{"formula": "ordered Mg0.5Zn0.5O", "sg": "Pmn21, no. 31", "case": "neutral Zn_i, 32-site supercell", "xc": "PBE", "calculated widest gap in the density of states around EF [eV]": 1.373, "calculated energy gap between occupied and unoccupied states [eV]": 1.373, "measured": "Mg0.5Zn0.5O (alloy, P63mc): band gap = 4.5 eV (film)"}
{"formula": "(10-10) TaZrLi surface", "sg": "P63/mmc, no. 194", "case": "thickness t = 4.1 Å", "xc": "optB88-vdW", "electronic density of states near the Fermi level (within about 0.2 eV) [states/eV per atom]": 1.212}
{"formula": "(110) ordered Sc0.8In0.2N surface", "sg": "C2/m, no. 12", "case": "thickness t = 12.1 Å", "xc": "HSEsol", "calculated VBM–CBM gap [eV]": 1.73}
{"formula": "SiO2", "sg": "P21, no. 4", "xc": "HSE06@PBE", "calculated VBM–CBM gap [eV]": 7.40, "measured": "SiO2 (quartz, P3121): band gap = 9.3 eV (single crystal, 298 K, indirect)"}
{"formula": "SrRuO3", "sg": "I4/mcm", "xc": "MACE-MPA-0 (machine-learned potential)", "volume per atom [Å³ per atom]": 12.5, "measured": "SrRuO3 (Pnma): volume = 12.08 Å³/atom (diffraction)"}
{"formula": "(010) ScCu surface", "sg": "Cmcm, no. 63", "case": "thickness t = 4.9 Å", "xc": "PBE", "calculated VBM–CBM gap [eV]": 0.00, "measured": "bulk ScCu (CsCl type, Pm-3m): band gap = 0 eV (a metal, no gap)"}
{"formula": "ordered In0.5Al0.5P", "sg": "P-4m2, no. 115", "case": "Sn_In, 25% Sn doping", "xc": "PBEsol", "lattice parameter a [Å]": 3.999, "lattice constant c [Å]": 5.728, "average bond length at the dopant site (4 nearest neighbors) [Å]": 2.573, "per-atom volume change ΔV/V0 [%]": 0.729}
{"formula": "TiS2", "sg": "P-3m1, no. 164", "xc": "rev-vdW-DF2", "electronic density of states near the Fermi level (within about 0.4 eV) [states/eV per atom]": 0.210}
{"formula": "(11-20) Bi2Mg2Sr surface", "sg": "P-3m1, no. 164", "case": "thickness t = 4.8 Å", "xc": "PBE", "calculated minimum direct band gap [eV]": 1.286}
{"formula": "NbSi3C4", "sg": "P3m1, no. 156", "case": "vanadium dopant on a niobium site, on 1 of 4 sublattice sites", "xc": "PBEsol", "substitutional energy [eV]": -0.39}
{"formula": "CdZn3LaNaP4", "sg": "Pm, no. 6", "xc": "PBEsol", "directionally averaged hole effective mass (harmonic mean) [m₀]": 0.288, "formation energy referenced to the P2/m phases of NaLaCd4P4 and NaLaZn4P4 [meV/atom]": 21.79}
{"formula": "wurtzite CdO", "sg": "P63mc", "case": "(10-10) surface, 6.3 Å film", "xc": "r2SCAN", "electron affinity χ [eV]": 5.16}
{"formula": "(001) C49 ZrSi2 surface", "case": "thickness t = 7.4 Å", "xc": "PBE", "electronic density of states near the Fermi level (within about 0.2 eV) [states/eV per atom]": 0.405}
{"formula": "Sn4S6TeSe", "sg": "R3m, no. 160", "xc": "LDA", "polycrystalline shear modulus in the Voigt-Reuss-Hill approximation [GPa]": 25.70, "E_VRH [GPa]": 64.42, "frequency of the highest optical mode at Γ in the computed cell [cm-1]": 302.8, "formation energy referenced to the R-3m phases of Sn2S3Se and Sn2S3Te [meV/atom]": 3.882}
{"formula": "ordered Hf0.5Zr0.5O2", "sg": "P21/m, no. 11", "xc": "SevenNet-0+D3(BJ) (machine-learned potential)", "volume per atom [Å³ per atom]": 11.2}
{"formula": "ordered Ga0.2Al0.8As", "sg": "R3m, no. 160", "case": "Ge_As (site 2 of 5), on 1 of 15 sublattice sites", "xc": "PET-OMat-S (machine-learned potential)", "substitutional energy [eV]": 1.66}